| crystal | space group | system | lab value | functional | result |
|---|---|---|---|---|---|
| Mg3Si4O10(O2) | Cc | - | - | r²SCAN+rVV10 | magnetic moment 0.00 Bohr magnetons per atom |
| zircon-type ScAsO4 | - | - | - | r²SCAN | electronic part of the relative permittivity (ε_el) 3.84; lowest optical phonon frequency at Γ 98 cm⁻¹; highest Γ-point phonon frequency including LO–TO splitting 948 cm⁻¹; mean wavenumber of the polar vibrational modes 287 cm⁻¹ |
| α-Gd2Mo3O12 | - | - | Gd2Mo3O12 (orthorhombic, Pba2): refractive index = 1.8142 (single crystal, at 1064.2 nm, least principal value) | r²SCAN+U | calculated Kane parameter E_p for the transition across the lowest direct bandgap 0.00 eV; calculated blueshift of the optical absorption onset from the electronic band gap 0.16 eV; 589 nm birefringence 0.119; refractive index n (λ = 589 nm) 2.32 |
| Ni2V2O7 | P21/c | - | - | r²SCAN+U, with HSE06's ε∞ | static ε_r 8.4 |
| Ag3Ta7O19 | P63/m | - | - | HSE06 | calculated direct band gap 3.51 eV; calculated band-gap energy (incl. SOC) 3.10 eV |
| gamma-LiFeO2 | I41/amd | - | - | r²SCAN | modulus of elasticity in shear 83 GPa; modulus of elasticity 208 GPa |
| Zn4TeS3 | Pmn21 | - | - | r²SCAN+rVV10 | modulus of elasticity in shear 32 GPa; modulus of elasticity 83 GPa |
| HoSc4Mg5 | P4/mmm | (1 0 0)-oriented surface | - | r²SCAN | γ_surf 1.11 J/m^2 |
| Sc5Rh4Si6 | Immm | (0 1 2)-oriented surface | - | r²SCAN+rVV10 | work function φ 4.11 eV |
| V3C | Cmcm | - | - | r²SCAN | bulk modulus B 259 GPa |
| ScV2O6 | Cm | temperature: 300 | - | Boltzmann equation in the hybrid HSE06 | avg. phonon linewidth/frequency (300 K, BTE, HSE06) 4.40 %; coherence fraction κ_C/κ_L at room temperature (HSE06, BTE) 17.00 % |
| BaAg3Al5 | Cmcm | (001) surface | - | GGA-PBEsol | work function φ 2.93 eV |
| Cu2BeGeS4 | I-4 | temperature: 600, bands: hse06, carriers: holes, doping: 19 | - | derived from AMSET without the carriers' screening of phonons (r²SCAN's bands fitted to HSE06's, with spin-orbit coupling), and from the phonons' Boltzmann equation (r²SCAN) | p-type zT_max at 600 K with κ_lat extrapolated from 300 K 0.268 |
| TmSc(BO3)2 | R-3 | - | - | Boltzmann equation in r²SCAN | fractional contribution of intermode tunnelling to κ_ph at room temperature from the phonon Boltzmann equation in r2SCAN 3.43 %; highest-to-lowest directional ratio of lattice thermal conductivity κ_l at room temperature obtained by solving the BTE with r2SCAN force constants 1.18; lattice thermal conductivity along the least conductive direction at room temperature (r2SCAN) 7.85 W/(m K); average phonon linewidth-to-frequency ratio at room temperature from the Boltzmann transport equation with r2SCAN 1.63 %; average lattice thermal conductivity at room temperature from the Boltzmann transport equation with r2SCAN 8.78 W/(m K) |
| AgAlSeS | I212121 | - | - | r²SCAN | bulk modulus B 63 GPa |
| stillwellite-type SrBPO5 | - | - | - | r²SCAN | magnetic moment 0.00 Bohr magnetons per atom |
| chalcopyrite CuAlS2 | - | - | volume = 18.57 Å³/atom (diffraction) | r²SCAN+rVV10 | mean atomic volume 18.1 A^3/atom |
| TlCrSnS4 | Pm | - | - | r²SCAN+rVV10 | modulus of elasticity in shear 23 GPa; modulus of elasticity 58 GPa |
| CrNb3S6 | P6322 | (0001)-oriented surface | - | r²SCAN | work function φ 4.16 eV |
| BaCd | Pm-3m | - | - | r²SCAN+rVV10 | modulus of elasticity in shear 14 GPa; modulus of elasticity 36 GPa |
| Nd2CF2 | P-3m1 | - | - | BSE on r²SCAN | X-ray linear dichroism (XLD) at the carbon K edge 1.40 Mb; E_CBM − E_peak for the first C K-edge XANES peak (BSE) -2.4 eV |
| ferrite (Fe) | - | - | - | GGA-PBEsol | mean spin polarization of the phonon-limited electrical conductivity 21 %; maximum current spin polarization in any direction (electron–phonon scattering only) 21 %; magnitude of the mean phonon-limited current spin polarization 21 %; ρ_el-ph (T = 300 K, lowest-resistivity direction) 5.92 uOhm cm |
| 3R-CaGe2 | R-3m | - | - | optB86b-vdW | ΔH_f -0.55 eV atom⁻¹ |
| Ca3NbO6 | Cmc21 | - | - | r²SCAN, with HSE06's ε∞ | max. k_t² 0.2 %; maximum longitudinal piezoelectric voltage coefficient 26.1 mV m/N; maximum piezoelectric energy-harvesting FOM (e31,f)²/(ε_0ε_r) 0.7 GPa; maximum thickness-shear electromechanical coupling coefficient k² 1.6 % |
| CaSi2O5 | Pbam | temperature: 300, mass of: Si, mass: 72.6 | - | Boltzmann equation in the hybrid HSE06, with Si's mass set to 72.6 | κ_C/(κ_P + κ_C) at room temperature (phonon BTE, HSE06, mass substitution on one element) 4.86 %; Γ_4ph/Γ_total of heat-carrying modes (300 K, BTE, HSE06, modified mass for one element) 2.3 %; median mean free path for heat conduction at room temperature from the phonon Boltzmann equation with HSE06 and a modified mass for one element 71.5 nm; a-axis lattice thermal conductivity at room temperature (BTE, HSE06, atomic mass of one element modified) 10.00 W/(m K); HSE06 phonon thermal conductivity in the b direction at room temperature from Boltzmann transport theory with one element's mass artificially altered 16.74 W/(m K); HSE06 phonon thermal conductivity in the c direction at room temperature from the Boltzmann transport equation with the mass of one atomic species changed 12.66 W/(m K) |
| ScHf5Si4 | P4/m | (1 2 0)-oriented surface | - | r²SCAN | γ_surf 2.14 J/m^2 |
| ScNiBC | P4/nmm | - | - | GGA-PBEsol | volumetric mass density 5.04 g/cm^3; decomposition energy ΔE_d (compound minus competing phases) 9 meV atom⁻¹; density of states at the Fermi level 0.20 per eV per atom |
| Mg2SeS | Pna21 | (1 2 0)-oriented surface | - | r²SCAN | γ_surf 0.56 J/m^2 |
| RbCd(SCN)3 | P21/c | - | - | HSE06 | magnetic moment 0.00 Bohr magnetons per atom |
| Ta3Mo5 | Immm | - | - | r²SCAN | width of the spectral range with hyperbolic behavior 0.00 eV; CIELAB chroma C*_ab 2; CIELAB lightness 80; CIELAB a* 2; b* component in CIE L*a*b* color space 0.0; lowest principal plasma energy 5.80 eV |
| Mg7Zn2 | C2/m | without spin polarization | - | r²SCAN | calculated energy band gap 0.00 eV |
| Bi2Ti2O7 | Fd-3m | - | - | HSE06 | mean atomic volume 12.4 A^3/atom |